Within LAK, NiAl4Sn (space group P4/mmm) is found to have a cell volume per atom of 18.8 Å³ per atom.
Within SCAN, rhombohedral InAsO<sub>3</sub> (space group R3m) is found to have a cell volume per atom of 15.5 Å³ per atom.
As measured, Zr3In (Pm-3m) has a volume of 22.18 Å³/atom (diffraction). Within WC, hexagonal Zr<sub>3</sub>In (space group P6<sub>3</sub>/mmc) is found to have a cell volume per atom of 21.7 Å³ per atom.
tetragonal MgGa<sub>2</sub>GeN<sub>4</sub> (space group I-4) was studied in PET-MAD-S 1.6 (machine-learned potential), where its cell volume per atom equals 11.5 Å³ per atom.
orthorhombic W<sub>3</sub>Zn<sub>2</sub>CdAl<sub>6</sub> (space group Fmmm) was studied in HSE06, where its cell volume per atom equals 15.2 Å³ per atom.
Experimentally, unstrained WP2 (C2/m) has a volume of 14.60 Å³/atom (diffraction). α-tungsten diphosphide ([100] axis strained uniaxially by -3%) was studied in r2SCAN, where its cell volume per atom equals 14.4 Å³ per atom.
Within r2SCAN+rVV10, monoclinic YCs<sub>2</sub>BiSeS<sub>3</sub> (space group Pm) is found to have a cell volume per atom of 30.2 Å³ per atom.
Within HSE06, Sc3NiCu2 (space group Cmmm) is found to have a cell volume per atom of 16.8 Å³ per atom.
tetragonal ZrHfAg (space group P4/nmm) was studied in r2SCAN, where its cell volume per atom equals 20.9 Å³ per atom.
orthorhombic Mg<sub>3</sub>Hf<sub>2</sub>ZrIr<sub>3</sub>In<sub>3</sub> (space group Imm2) was studied in HSE06, where its cell volume per atom equals 17.7 Å³ per atom.
Within MS-PBEl, trigonal Cu<sub>2</sub>Ag (space group P-3m1) is found to have a cell volume per atom of 13.4 Å³ per atom.
In the lab, KCuO (I-4m2) shows a volume of 19.82 Å³/atom (diffraction). KCuO (space group Cmcm) was studied in SevenNet-l3i5 (machine-learned potential), where its cell volume per atom equals 22.0 Å³ per atom.